[PBE] ReRh (P4/mmm), +2% uniaxial strain along [110], other dimensions held: density of states within about 0.2 eV of the Fermi energy = 1.002 states/eV per atom, mean Fermi velocity ⟨v_F⟩ = 4.806 10⁵ m/s, elastic strain energy = 8.761 meV per atom, tension-positive uniaxial stress = 9.504 GPa
[revPBE] PdAu (R-3m), +2.25% biaxial strain in the (10-10) plane: density of states within about 0.2 eV of the Fermi energy = 0.633 states/eV per atom, mean Fermi velocity ⟨v_F⟩ = 5.257 10⁵ m/s
[r²SCAN] NbAg (P4/nmm), +1% biaxial strain in the (001) plane: density of states within about 0.2 eV of the Fermi energy = 0.714 states/eV per atom, mean Fermi velocity ⟨v_F⟩ = 4.252 10⁵ m/s, elastic strain energy = 2.360 meV per atom, half-trace of the in-plane stress tensor (compression negative) = 2.210 GPa
[rev-vdW-DF2] SnSTe (No. 160), using the ReSTe cell parameters: density of states within about 0.2 eV of the Fermi energy = 0.451 states/eV per atom, mean Fermi velocity ⟨v_F⟩ = 8.560 10⁵ m/s
[PBE] 1T-platinum diselenide: density of states within about 0.2 eV of the Fermi energy = 0.239 states/eV per atom, mean Fermi velocity ⟨v_F⟩ = 4.577 10⁵ m/s
[PBEsol] W3GeSi5 (No. 8) (remark: doubtful): density of states within about 0.2 eV of the Fermi energy = 0.122 states/eV per atom
[r2SCAN+D3(BJ)] GeSiSb2Cl2 (No. 25), using the GeSiBi2Cl2 cell parameters: density of states within about 0.2 eV of the Fermi energy = 0.343 states/eV per atom
[LDA (VWN)] Rh2BaB2 (No. 139): density of states within about 0.2 eV of the Fermi energy = 0.250 states/eV per atom
[PBE] aluminum antimonide (No. 63), uniaxial [010] strain of +3%: density of states within about 0.2 eV of the Fermi energy = 0.422 states/eV per atom, tension-positive uniaxial stress = 0.531 GPa
[PBE] Pd5Ca (No. 191), (0001)-plane biaxial strain: +1.6%: density of states within about 0.2 eV of the Fermi energy = 0.951 states/eV per atom, elastic strain energy = 5.337 meV per atom, half-trace of the in-plane stress tensor (compression negative) = 2.784 GPa
[optB86b-vdW] nickel (No. 229): density of states within about 0.2 eV of the Fermi energy = 1.638 states/eV per atom, mean Fermi velocity ⟨v_F⟩ = 2.708 10⁵ m/s, near-E_F spin polarization = -61.97 %, highest spin magnetic moment among all atomic sites = 0.552 Bohr magnetons; vs measured: Ni (Fm-3m): ordered moment = 0.6 μB (for Ni, reduced to saturation at 0 K)
[PBEsol] MoNb2CN2 (No. 156): density of states within about 0.2 eV of the Fermi energy = 0.235 states/eV per atom, Drude plasma energy ħω_p averaged over directions = 2.376 eV, basal-plane Drude plasma energy ħω_p = 2.683 eV, free-carrier plasma energy in the c direction = 1.593 eV, (ρλ)_avg over directions = 28.10 10⁻¹⁶ Ω m², ab-plane ρ × λ = 22.41 10⁻¹⁶ Ω m²